* NiTeSe (Pmn2$_{1}$): PBEsol+DMFT largest lasting moment of a d shell in the paramagnet 0.148 μB, largest instantaneous moment of a d shell 1.038 μB, mass enhancement of the quasiparticles 1.333
* C$_{2}$F$_{6}$S (P2$_{1}$/m), at a pressure of 1 GPa: rVV10 lowest optical phonon at the zone centre (negative if imaginary) -27.59 cm⁻¹
* palladium diselenide (P2$_{1}$/c): rVV10 lowest optical phonon at the zone centre (negative if imaginary) 61.96 cm⁻¹
* 1T-tin(IV) selenide, +2% strain along the [0001] axis, no transverse cell relaxation: DFT (LDA) calculated band gap 0.52 eV; vs observed: unstrained SnSe2 (P-3m1): optical gap 1.21 eV (300 K, piezoreflectance)
* AgAs$_{2}$F$_{12}$ (P-1): DFT (LDA) (remark: doubtful: it includes the strain energy of another functional's geometry) formation energy -2.06 eV/atom
* ordered Si$_{0.5}$Sn$_{0.5}$ (Amm2): DFT-PBEsol lowest optical phonon at the zone centre (negative if imaginary) 21.84 cm⁻¹
* Ag$_{3}$SeO$_{4}$F (P-43m): HISS (remark: without LO-TO splitting) highest zone-center phonon frequency 907 cm-1
* Rb2Cu2HfS4 (C222): PET-OMat-S (machine-learned potential) lowest optical phonon at the zone centre (negative if imaginary) 48.53 cm⁻¹
* ordered In$_{0.25}$Ga$_{0.5}$Al$_{0.25}$Sb (Amm2), biaxially strained by -1% in the (100) plane: DFT-r2SCAN volume 30.1 Å³/atom
* SnPbSeTe (P63mc), on the lattice of SnCdSeTe: rVV10 lowest optical phonon at the zone centre (negative if imaginary) -30.08 cm⁻¹
* CsLiTeBr$_{4}$Cl$_{2}$ (C2): LAK mean electron effective mass 1.46 m_e
* tetragonal SiS2 (I-42d), -4.5% uniaxial strain along [001], other dimensions held: DFT-HSE06 calculated band gap 4.05 eV